First-principles data

formula & symmetry & functional & remark & result & lab value \\
\hline
zinc-blende CdS & F-43m & r2SCANh & - & ΔH$_{f}$ -0.8 eV/atom & formation enthalpy -147.6 kJ/mol (powder, 298 K, oxide melt drop solution calorimetry) \\
Ti$_{2}$CS & P6$_{3}$/mmc & PBEsol & - & longitudinal wave velocity v$_{l}$ 9.02 km s⁻¹; transverse acoustic velocity 5.50 km s⁻¹; θ$_{D}$ 786 K & longitudinal speed of sound 8.18 km/s (polycrystal), transverse speed of sound 5200 m/s, or 5.2 km/s (polycrystal), Debye temperature 765 K (hexagonal 211 MAX phase, ceramic, calorimetric, specific heat) \\
WAl$_{4}$ & Cm & MS2 & - & ΔH$_{f}$ -0.1 eV/atom & - \\
pyrochlore KOs$_{2}$O$_{6}$ & - & PBE0 & - & cell volume per atom 14 Å3/atom & volume 14.25 Å³/atom (diffraction) \\
Cs2W3O9(TeO3) & P63 & r²SCAN & - & a-axis lattice constant 7.339 Å; lattice parameter c 12.552 Å & a = 7.328, c = 12.408 Å (296 K, diffraction) \\
KInSe$_{2}$ & C2/c & HSE06+D3 & it relaxed far from the starting structure & theoretical E$_{gap}$ 2.5 eV & KInSe2 (C2/c): optical gap 2.71 eV (at an unstated temperature, from a Tauc plot of absorption, on a film) \\
orthorhombic heptachromium tricarbide & - & PBEsol & - & a-axis lattice constant 4.446 Å; cell parameter along the b axis 6.844 Å; lattice parameter c 11.946 Å & a = 4.526, b = 7.01, c = 12.142 Å (diffraction, on the paper's own axes) \\
rock-salt NaCl & Fm-3m & BLYP & - & highest Γ phonon frequency (with NAC) 238 cm-1; zone-center LO phonon frequency 238 cm-1 & zone-centre LO phonon 264 cm⁻¹ (NaCl structure, 80 K, inelastic neutron scattering) \\